{"formula": "tetragonal Cu2ZnTiS4", "sg": "I-4", "xc": "optB88-vdW", "C13 [GPa]": 72.87, "C33 [GPa]": 100.7, "C44 [GPa]": 24.60, "Voigt-Reuss-Hill Poisson ratio ν_VRH": 0.388, "speed of sound (longitudinal, polycrystalline) [km/s]": 5.202, "polycrystalline transverse sound velocity [km/s]": 2.225}
{"formula": "trigonal beryllium selenide", "sg": "P-3m1", "case": "same cell size and shape as BeS", "xc": "M06-SX", "calculated E_gap [eV]": 3.43, "observed": "unstrained BeSe (F-43m): band gap = 4.2 eV"}
{"formula": "monoclinic LiCdI3", "sg": "C2/m", "case": "+1.6% uniaxial deformation along [100]", "xc": "SCAN", "calculated Eg (direct) [eV]": 3.043}
{"formula": "tetragonal Ba2FeF6", "sg": "I4/mmm", "xc": "SevenNet-0 (machine-learned potential)", "bulk modulus K [GPa]": 47}
{"formula": "monoclinic Y2SnGeO7", "sg": "Cm", "xc": "MACE-MPA-0 (machine-learned potential)", "remark": "without LO-TO splitting", "ω_max(Γ) [cm^-1]": 809}
{"formula": "tetragonal AgAu2AsTe4", "sg": "I-42m", "xc": "SG4", "calculated E_gap [eV]": 0.00}
{"formula": "monoclinic ordered Ta1.5Nb0.5Ru", "sg": "C2/m", "xc": "HSE06", "remark": "doubtful: it includes the strain energy of another functional's geometry", "energy difference ΔE with respect to the Amm2 ordered configuration [meV/atom]": 2.465}
{"formula": "BaLa2MnS5", "sg": "I4/mcm", "case": "spins alternating (101) planes", "xc": "r²SCAN", "average volume per atom [Å³/atom]": 24.6, "observed": "BaLa2MnS5 (I4/mcm): volume = 24.61 Å³/atom (diffraction)"}